DFT results

When orthorhombic CsNaC2 in Pmmn is calculated with DFT (PBEsol), the static dielectric constant ε_0 is 8.
When CaO (+0.8% biaxial strain in the (111) plane) is calculated with DFT-LDA, the static dielectric constant ε_0 is 15. Experiment gives unstrained CaO (NaCl type, Fm-3m) a static permittivity of 11.8.
When MgY2O4 in Fd-3m is calculated with DFT (r2SCAN), the static dielectric constant ε_0 is 13.
When tetragonal scheelite BiVO4 in I41/a (+3% biaxial strain in the (110) plane, other dimensions held) is calculated with DFT (r2SCAN), the static dielectric constant ε_0 is 100. In the lab, unstrained BiVO4 (C2/c) shows a static permittivity of 68 (ceramic, microwave frequency).
When tetragonal BeCd4S5 in I-4 (at 1 GPa) is calculated with DFT (r2SCAN), the static dielectric constant ε_0 is 9.
We ran DFT (PBEsol) on monoclinic ZnCdSSe in Cm (at 1.5 GPa) (remark: doubtful) and found that its static dielectric constant ε_0 is 10.
We ran DFT (PBEsol) on trigonal CsK2I3 in P-3m1 and found that its static dielectric constant ε_0 is 6.
When triclinic In5GaAl2O12 in P1 (+3% biaxial strain in the (100) plane) is calculated with DFT (PBEsol), the static dielectric constant ε_0 is 14.
When CsZnGaF6 in P312 (on the lattice of CsZnAlF6) is calculated with DFT (PBEsol), the static dielectric constant ε_0 is 6.
We ran r2SCAN+D3(BJ)-ATM on bromellite (BeO) (+2.25% shear strain between [1-100] and [11-20]) and found that its static dielectric constant ε_0 is 7. In experiments on unstrained BeO (P63mc), the static permittivity is 6.5 (ceramic, at 1 MHz).
When rhombohedral Sc2GaAl2N5 in R3m is calculated with r2SCAN+D3(BJ), the static dielectric constant ε_0 is 34.
When tetragonal GeC in P42/mnm is calculated with BLYP, the static dielectric constant ε_0 is 11.
When orthorhombic CsLu2F7 in Cmmm is calculated with DFT (r2SCAN), the static dielectric constant ε_0 is 7.
We ran DFT (PBEsol) on Rb2ThAu2Te4 in C2/m (on the lattice of K2ThAu2Te4) (remark: doubtful) and found that its static dielectric constant ε_0 is 13.
We ran DFT (r2SCAN) on monoclinic AgTaO3 in C2/m and found that its static dielectric constant ε_0 is 16. In the lab, AgTaO3 (R3c) shows a static permittivity of 150 (powder, dielectric measurement at 1 MHz).
When layered LiNbO2 is calculated with DFT-LDA, the static dielectric constant ε_0 is 14.